Within HSE06, Mg$_2$ZnP$_2$ (#156) is found to have a theoretical band gap of 1.60 eV. Within HSE06, RbBaInAs$_2$ (#46) is found to have a theoretical band gap of 1.73 eV. K$_2$O$_2$ (#71) was studied in HSE06, where its theoretical band gap equals 3.98 eV. Within an optimally tuned hybrid with spin-orbit coupling, K$_2$TeS$_2$ (#36) is found to have a theoretical band gap of 2.20 eV. Within HSE06, KSnF$_3$ (#59) is found to have a theoretical band gap of 4.40 eV. LiGeSbTe3 (R3m) was studied in HSE06, where its theoretical band gap equals 1.20 eV. Within DD-RSH-CAM with spin-orbit coupling, ZnTe (#216) is found to have a theoretical band gap of 2.40 eV. In experiments on it, the band gap is 2.39 eV (2 K). Na$_2$PtS$_2$ (#36) was studied in HSE06, where its theoretical band gap equals 2.25 eV. Within DD-r2SCANH, Na4TiS4 (I-42m) is found to have a theoretical band gap of 4.98 eV. Mg$_3$CuZn$_5$ (#193) was studied in r2SCAN, where its theoretical band gap equals 0.00 eV. Within HSE06 with spin-orbit coupling, SnGeSe$_3$ (#36) is found to have a theoretical band gap of 1.63 eV. Within G0W0 with spin-orbit coupling, Ca$_3$AsH$_3$ (#221) is found to have a theoretical band gap of 4.28 eV. Cs$_2$AgAlF$_6$ (#166) was studied in HSE06, where its theoretical band gap equals 5.55 eV. ZnSnTa$_2$O$_8$ (#3) was studied in HSE06, where its theoretical band gap equals 4.86 eV. CdIn$_2$Se$_4$ (#121) was studied in HSE06, where its theoretical band gap equals 1.69 eV. In the lab, CdIn2Se4 (phase not stated) shows a band gap of 1.55 eV (298 K). KAgI$_2$ (#36) was studied in HSE06, where its theoretical band gap equals 3.27 eV. AgSH (#160) was studied in HSE06, where its theoretical band gap equals 1.77 eV. Within HSE06, ordered Mg$_{0.5}$Cd$_{0.5}$O (#33) is found to have a theoretical band gap of 2.90 eV. LaAuOF$_2$ (#62) was studied in HSE06, where its theoretical band gap equals 3.97 eV. Within HSE06, Hg$_3$As$_2$O$_2$F$_8$ (#2) is found to have a theoretical band gap of 0.89 eV. Within PBEsol, NaLiMoO4 (Imma) is found to have a theoretical band gap of 4.19 eV. Cs$_2$HfCl$_6$ (#186) was studied in DD-r2SCANH with spin-orbit coupling, where its theoretical band gap equals 7.41 eV. In experiments on Cs2HfCl6 (Fm-3m), the optical gap is 5.6 eV (powder, photoluminescence excitation maximum of the intrinsic 375 nm emission). Within DD-r2SCANH with spin-orbit coupling, RbW$_2$SbO$_8$ (#9) is found to have a theoretical band gap of 3.99 eV. Within HSE06, Rb2PbCl6 (Fm-3m) is found to have a theoretical band gap of 2.29 eV. Within DD-r2SCANH with spin-orbit coupling, Li$_2$Mg$_2$In$_3$P$_5$ (#119) is found to have a theoretical band gap of 2.13 eV. La$_2$CoAlO$_6$ (#87) (no spin) was studied in r2SCAN+U, where its theoretical band gap equals 2.67 eV. Within r2SCAN, NaAsSe$_2$ (#15) is found to have a theoretical band gap of 1.26 eV. In the lab, NaAsSe2 (gamma, monoclinic Pc) shows a band gap of 1.87 eV (powder, 300 K, diffuse reflectance). Within HSE06, RbSrCl3 (#148) is found to have a theoretical band gap of 6.64 eV. NaCa$_2$Pt$_2$ (#71) was studied in r2SCAN, where its theoretical band gap equals 0.00 eV. Al$_4$P$_2$S$_3$ (#36) was studied in HSE06, where its theoretical band gap equals 3.83 eV. Pb$_2$ZnTeO$_6$ (#146) was studied in HSE06, where its theoretical band gap equals 2.75 eV. Within r2SCAN, ReSeS (#216) is found to have a theoretical band gap of 0.61 eV. In experiments on ReSeS (alloy, P-1), the optical gap is 1.39 eV (exciton peak in optical absorption).